First-principles data

CdCo3O4 (space group P3m1)
functional: GGA-PBE
largest on-site spin moment: 2.543 μB

CuGaF4 (space group R-3m)
functional: LDA
largest on-site spin moment: 0.073 μB

Na3FeO3 (space group P21/c)
functional: r²SCAN
largest on-site spin moment: 3.880 μB

BaSrVSnO6 (space group P3m1)
functional: PBE+U
largest on-site spin moment: 0.966 μB

cesium nickel chloride (CsNiCl3) (space group P63/mmc), +2.4% [0001] uniaxial strain
functional: TPSS
largest on-site spin moment: 1.518 μB
experimental value: unstrained CsNiCl3 (hexagonal, P63/mmc): ordered moment = 1 μB (for Ni, 1.6 K)

Cu2NiTe3 (space group P-6m2)
functional: HSEsol
largest on-site spin moment: 0.896 μB

Mo3VTe8 (space group P-6m2), (0001) biaxial strain, ε_∥ = +3%, ε_⊥ = 0
functional: rev-vdW-DF2
largest on-site spin moment: 0.922 μB
E_strain: 19.53 meV/atom
mean in-plane stress σ_∥ (positive = tensile): 3.948 GPa

nickel(II) bromide (NiBr2) (space group P-3m1), 1T-type starting structure, octahedral coordination
functional: LDA
largest on-site spin moment: 1.343 μB
experimental value: NiBr2 (R-3m): ordered moment = 2 μB (for Ni)

corundum-type Co4Nb2O9
functional: r²SCAN
largest on-site spin moment: 2.650 μB
experimental value: ordered moment = 3 μB (for Co, approximate, neutron diffraction)

manganese(II) sulfide (MnS) (space group R-3m), ε_biax = -0.8% in the (0001) plane
functional: GGA-PBEsol
largest on-site spin moment: 4.023 μB
E_strain: 1.049 meV/atom
mean in-plane stress σ_∥ (positive = tensile): -1.148 GPa
experimental value: unstrained MnS (α, Fm-3m): ordered moment = 5 μB (for Mn, 4.2 K)

Li3EuAl8 (space group Cmmm)
functional: PBE+U
largest on-site spin moment: 6.720 μB

Co4CrSbO8 (space group C2/m)
functional: r²SCAN
largest on-site spin moment: 2.850 μB